DFT results

| formula | space group | system | method | result | observed |
|---|---|---|---|---|---|
| YPO4 | Cmcm | - | DFT-HSE06 | calculated Eg (direct) 6.62 eV | YPO4 (I41/amd): optical gap 8.55 eV (powder, 7 K, exciton peak in VUV luminescence excitation spectrum) |
| thorium telluride (ThTe3) | #63 | - | r2SCAN+rVV10 | mass per unit volume 8.00 g/cc; ΔE vs. competing phases 46 meV/atom; cohesive energy 4.56 eV per atom; DOS at the Fermi level 0.30 per eV per atom | ThTe3 (monoclinic, P21/m): density 7.44 g/cm³ (X-ray) |
| CaPtBi | Pnma | - | r2SCAN+rVV10, for the best-conducting or the mean polarisation | lowest plasmon energy for the most conductive or the average polarisation 12.19 eV | - |
| cesium lutetium gold iodide (Cs2LuAuI6) | #225 | - | DFT-HSE06 | calculated Eg (direct) 2.33 eV | - |
| KAuGeH | #156 | - | DFT-PBEsol | logarithmic average phonon frequency ω_log 6.1 meV; intrinsic London penetration depth 58 nm; intrinsic coherence length ξ0 583 nm; superconducting gap anisotropy on the Fermi surface 36 %; product λ⟨ω²⟩ of EPC constant and mean square phonon frequency 109 meV² | - |
| lithium iridium hydride (Li4IrH3) | #187 | - | DFT-r2SCAN | enthalpy of formation -0.39 eV per atom | - |
| potassium silver chloride (KAgCl2) | #123 | temperature: 300, carriers: holes, doping: 19 | strained cells' stresses (r2SCAN+rVV10) | longitudinal elastic modulus (AMSET input) 44 GPa | - |
| BaPtCd2 intermetallic | #63 | - | DFT-r2SCAN | calculated VBM–CBM gap 0.00 eV | - |
| Si15N19 | C2/m | - | DD-r2SCANH | calculated VBM–CBM gap 4.26 eV | - |
| BiSbS2I2 | #31 | - | DFT-r2SCAN | ε∞ (r2SCAN) 8.87 | - |
| half-Heusler LiZnSb | - | gap: HSE06, wavelength: 2000, thickness: 500 | r2SCAN with spin-orbit coupling, by independent particles and with the shift to HSE06's gap, at long wavelengths | n(0) (IPA, with SOC) 3.65; static birefringence Δn (IPA, with SOC) 0.000 | - |
| potassium sodium palladium telluride (KNaPdTe2) | #36 | - | r2SCAN, of the electrons alone, at long wavelengths | refr. index 2.763 | - |